Q: What does HSE06+D4 give for a (11-20)-oriented rhombohedral ordered Ga0.4In0.6As surface in R3m (8.4 Å thick layer)?
A: The computed direct band gap is 1.620 eV.

Q: What does HSE06@PBE give for orthorhombic B3NP2 in Imm2?
A: The computed direct band gap is 2.003 eV.

Task: estimate the SCAN result for a (010)-oriented monoclinic hafnium dioxide surface in P2_1/c (10.3 Å thick layer).
Answer: computed direct band gap 2.225 eV
Experiment gives bulk HfO2 (monoclinic, P21/c) a smallest direct gap of 5.61 eV (powder, 300 K, diffuse reflectance).

Task: estimate the HSE06@PBE result for a (001)-oriented scheelite-type zirconium orthosilicate surface (7.8 Å thick layer).
Answer: computed direct band gap 6.332 eV

Task: estimate the vdW-DF2 result for hexagonal boron monoarsenide in P-6m2.
Answer: computed direct band gap 0.890 eV
Measurements on BAs (F-43m) find a smallest direct gap of 4.12 eV (298 K, ellipsometry).

Task: estimate the PBE+D3(BJ) result for a nanosheet of monoclinic ordered Sb2Se0.5S2.5 in Cm (1-layer-thick film).
Answer: computed direct band gap 0.976 eV

Q: What does r²SCANh give for the (11-20) surface of Mg2Zn2S3Se in P3m1 (5.9 Å film)?
A: The computed direct band gap is 3.775 eV.

Q: What does r²SCAN+D4 give for a nanosheet of monoclinic Bi2Sb4Se3Te6 in C2/m (2-layer)?
A: The computed direct band gap is 0.639 eV.